Computed values

At the DFT-PBE level, PdTe₂ (palladium telluride) [Pa3̄] shows an enthalpy of formation of -0.3 eV per atom. When PdTe2 (P-3m1) is measured, the formation enthalpy is -75.75 kJ/mol (298.15 K, solution calorimetry). According to MACE-MPA-0 (machine-learned potential), Ba₂PbAs₂ (barium lead arsenide) [Cmc2₁] has an enthalpy of formation of -0.8 eV per atom. According to DFT (LDA), the (010) face of MnFe₃ intermetallic [C2/m] (t_film = 3.6 Å) (remark: doubtful) has a mean nearest-neighbour (NN) spacing of 2.207 Å, a slab thickness d between the centres of the outermost atoms of 2.193 Å and a shortest interatomic distance of 2.061 Å. According to PBE+D3, the neutral Pᵢ defect in ordered GaP₀.₂₅As₀.₇₅ [Amm2] (32-atom supercell, elemental reference states) (remark: doubtful: it includes the strain energy of another functional's geometry) has a defect formation enthalpy ΔHf of 3.5 eV. At the DFT-PBE level, the (010) face of TiTaAl₄ intermetallic [Amm2] (t_film = 5.9 Å) shows a computed band gap Eg of 0.0 eV. According to DFT-PBE, the (010) surface of AlTaO4 [Pbcn] (11.3 Å film) (remark: doubtful: it includes the strain energy of another functional's geometry) has a γ_surf of 1.1 J/m2. According to DFT-r2SCAN, a 2D sheet of WMo₂S₃Te₃ (remark: doubtful) has an ionization potential of 6.0 eV. At the HSE03 level, the (010) face of ordered Sc₀.₈Al₀.₂N [Immm] (t_film = 6.7 Å) shows a computed lowest direct band-gap energy E_dir of 1.337 eV. According to WC, the Na_Ba defect in fluorite-type BaCl₂ (site fraction 1/8) has a computed width of the largest electronic gap close to EF of 5.515 eV and a computed highest occupied to lowest unoccupied eigenvalue gap of 0.000 eV. According to GFN1-xTB (tight binding), Ge4Si [P-1] has a computed width of the largest electronic gap close to EF of 0.200 eV and a computed highest occupied to lowest unoccupied eigenvalue gap of 0.200 eV. In experiments on Ge0.8Si0.2 (diamond, random alloy, Fd-3m), the band gap is 0.85 eV (300 K). At the DFT-PBE level, a (0001) film of Al2O3 (about 9 Å thick, with Ga for the outermost Al) shows an ionization potential of 6.3 eV. At the optB88-vdW level, cattierite (CoS₂) shows a density of states within about 0.4 eV of the Fermi energy of 0.559 states/eV per atom, a spin polarisation near the Fermi level of 26.33 % and a largest single-site spin moment (m_max) of 0.728 μ_B. Experimentally, it has an ordered moment of 0.85 μB (for Co, neutron diffraction). According to PET-OMAD-S+D3(BJ) (machine-learned potential), a 2D sheet of ordered InSe₀.₅S₀.₅ [R3m] (2-layer) has an energy of cleavage of 0.5 J/m2. At the optB86b-vdW level, the (110) face of CsCl-type AlNi (t_film = 12.3 Å) shows a WF of 4.9 eV. When it is measured, the work function is 4.8 eV (single crystal, (110) face). According to HSE06@PBE, the (10-10) surface of 4H-SiC [P63mc] (10.7 Å film, hydrogen-capped) has a computed band gap Eg of 3.6 eV. In experiments on bulk SiC (4H, P63mc), the band gap is 3.2 eV (scanning tunnelling spectroscopy). At the DFT-PBEsol level, the neutral Vac_Ge defect (site 2 of 7) in ordered Ge₀.₈₇₅Si₀.₁₂₅ [P3m1] (cell size N_atoms = 32) shows a computed highest occupied to lowest unoccupied eigenvalue gap of 0.000 eV. According to rev-vdW-DF2, a (100)-oriented film of TaW intermetallic (≈11 Å thick, W → Ru substitution at the outermost W sites) has a density of states within about 0.2 eV of the Fermi energy of 0.860 states/eV per atom. At the DFT-PBEsol level, Ba₂ZrTiO₆ (barium zirconium titanium oxide) [Cm] shows a lattice parameter along the a axis of 8.104 Å, a unit-cell parameter b of 8.104 Å and a cell length c of 4.168 Å. At the DFT (LDA) level, GaInSTe [Pmn2₁] shows a V/N of 24 Å³/atom. According to DFT-PBEsol, the (100) face of VNbO₄ (vanadium niobium oxide) [I4̄m2] (t_film = 5.8 Å) (remark: doubtful: it includes the strain energy of another functional's geometry) has a γ_surf of 0.9 J/m2. According to DFT-PBEsol, the neutral Vac_Al defect (site 2 of 5) in ordered AlP₀.₆As₀.₄ [Cm] (30-atom supercell, elemental reference states) (remark: doubtful) has a defect formation enthalpy ΔHf of 4.0 eV. At the DFT-PBE level, the (112̄0) face of layered TiLiO₂ (t_film = 8.6 Å) shows a density of states within about 0.2 eV of the Fermi energy of 0.364 states/eV per atom. According to DFT-PBE, ordered Hf₀.₇₅Zr₀.₂₅S₂ [P1] has a directional harmonic mean hole mass ⟨1/mh*⟩⁻¹ of 0.365 m₀. At the DFT (LDA) level, a 2D sheet of WTe₂ (tungsten telluride) [Pmn2₁] (layer count 1) shows a WF of 4.6 eV. In the lab, WTe2 (Pmn21) shows a work function of 4.9 eV ((001) face, laser ARPES).